| compound | space group | case | method | remark | result | experiment |
|---|---|---|---|---|---|---|
| La2AsBi | P4/mmm | - | BLYP | - | lowest optical phonon at the zone centre (negative if imaginary) 46.40 cm⁻¹ | - |
| NbW2ZrC4 | C2/m | +2.4% biaxial strain in the (001) plane, other dimensions held | r²SCAN | doubtful | energy relative to the unstrained cell 30.31 meV/atom | - |
| BaCaZr2O6 | P4/mmm | - | evGW0@r2SCAN | - | theoretical smallest direct gap 5.300 eV | - |
| NiMnBaAs2 | I-4m2 | spins up-up-down | PBEsol | - | magnetic moment 0.2 μB per atom | - |
| Pd6InTe | P4/mmm | -1% uniaxial strain along [110] | r2SCAN+SOC | - | density of states within about 0.2 eV of the Fermi level 0.467 states/eV per atom; energy relative to the unstrained cell 0.698 meV/atom; uniaxial stress, positive in tension -1.417 GPa | - |
| NiIrZr2Ge4 | Pm | - | r²SCAN | - | volume 17 Å³ per atom | - |
| Ca2TaCo4Si3 | P-4m2 | on the lattice of Ca2TaIr4Si3 | PBEsol | - | elastic constant C33 60.48 GPa; elastic constant C44 49.47 GPa; Poisson's ratio (Hill average) 0.210; longitudinal speed of sound in a polycrystal 4.461 km/s; transverse speed of sound in a polycrystal 2.703 km/s; elastic Debye temperature 344.2 K | - |
| Cu5MnAs | P4/mmm | at 20 GPa | PBEsol+SOC | - | magnetic moment 0.5 μB per atom | - |
| AgKO2 | Pmmm | -2% biaxial strain in the (001) plane | PBEsol | - | hole mass (harmonic mean over directions) 1.613 m_e; energy relative to the unstrained cell 5.506 meV/atom; mean in-plane stress, positive in tension -2.686 GPa | - |
| Ge2SnSe2Te2 | C2/m | - | LDA | - | theoretical band gap 0.0 eV | - |
| Pb2V | Fddd | on the lattice of TaPb2 | PBEsol | - | magnetic moment 0.0 μB per atom | - |
| CuNCO | Pm | - | rev-vdW-DF2 | - | bulk modulus 35 GPa | - |
| NbCrBa2O6 | Fm-3m | - | PET-OMat-S (machine-learned potential) | not the ground state | bulk modulus 150 GPa | - |
| Al3Co2W3 | P-62m | +1.2% biaxial strain in the (11-20) plane | MACE-MPA-0 (machine-learned potential) | - | volume 14 Å³ per atom | - |
| Sr2SiO4 | I4/mmm | - | PBEsol | without LO-TO splitting | highest zone-center phonon 611 cm⁻¹ | - |
| cristobalite-type GeO2 | P4_12_12 | +1% uniaxial strain along [100] | HSE06 | - | volume 16 Å³ per atom | unstrained GeO2 (P42/mnm): volume 9.26 Å³/atom (diffraction) |